We ran WC on H6IrK2Na in Fm-3m, No. 225 and found that its mean electron effective mass is 0.47 m_e.

Measurements on C2HfTa (alloy, Fm-3m) find a Young's modulus of 523.8 GPa. When C2HfTa in Pmmn, No. 59 is calculated with PET-OMAD-S (machine-learned potential), the shear modulus (Hill average) is 169.1 GPa, the Young's modulus (Hill average) is 419.2 GPa, the Poisson's ratio (Hill average) is 0.240, the longitudinal speed of sound in a polycrystal is 5.976 km/s, the transverse speed of sound in a polycrystal is 3.496 km/s and the elastic Debye temperature is 511.2 K.

We ran MACE-MPA-0 (machine-learned potential) on CIrLaSi in P4/nmm, No. 129 and found that its formation energy is -0.65 eV/atom.

When AlRu (Pm-3m) is measured, the bulk modulus is 208 GPa (polycrystal, experimental column of Table 8). We ran DFT (LDA) on B2 AlRu and found that its bulk modulus is 233 GPa.